Calculated properties

C6H4BBrO2 in C2/c, -0.75% (001) biaxial strain
functional: r²SCAN
remark: doubtful
harmonic mean of the directional hole effective masses: 2.982 mₑ

double perovskite Ca3WO6
functional: HSE06
calculated energy band gap: 4.72 eV
measured: band gap = 3.6 eV (powder, diffuse reflectance)

MgAlInGeO6 in R3, lattice parameters set to MgAlInSnO6 values
functional: r2SCAN+rVV10
CBM effective mass: 0.28 mₑ

La3Cu4Ga4 in I-43m
functional: r2SCAN+rVV10
electronic DOS in a window of about ±0.4 eV centered on the Fermi energy: 0.439 states/eV per atom

B2Al2P3Sb in Cm
functional: GAM
harmonic mean of the directional hole effective masses: 0.287 mₑ

C4H12Br4FeP in F-43m, -1% biaxial strain in the (001) plane
functional: r2SCAN+D3(BJ)
average volume per atom: 14.9 A^3/atom

IrPt3 in Pm-3m
functional: LDA
calculated energy band gap: 0.00 eV

SnGeSi4N8 in Pm, +1% [100] uniaxial strain
functional: mBJ
CBM effective mass: 0.50 mₑ